Pb₃CdY₂ in Cmmm, orthorhombic by r²SCAN => volume 27.1 Å^3/atom
PNF₂ in Cmc2₁, orthorhombic by rev-vdW-DF2 => volume 14.0 Å^3/atom; vs experimental value: volume 14.20 Å³/atom (diffraction)
CuBiAg₂Se₄ in I-4, tetragonal by r²SCAN+rVV10 => volume 26.1 Å^3/atom
D019 trititanium aluminide by r²SCAN => volume 16.6 Å^3/atom; vs experimental value: volume 16.72 Å³/atom (300 K, diffraction)
stannite-type copper magnesium tin selenide by HSE => volume 24.3 Å^3/atom
Y₃SiN in Cmcm, orthorhombic by r²SCAN => volume 20.9 Å^3/atom
Pt₂MgGe in Cmcm, orthorhombic by r²SCAN+rVV10 => volume 15.9 Å^3/atom
PdCaBa₃ in Cm, monoclinic by BEEF-vdW => volume 46.0 Å^3/atom
Sc₈C₃N in R-3m, rhombohedral by r²SCAN => volume 17.2 Å^3/atom
NaMn5Br12 in C2/m by r²SCAN+U+rVV10 => volume 27.1 Å^3/atom
PdPS (palladium phosphide sulfide) in Pbcn, orthorhombic by r²SCAN+rVV10 => volume 18.1 Å^3/atom
ZnMgS₂ in P-4m2, tetragonal by r²SCAN => volume 21.1 Å^3/atom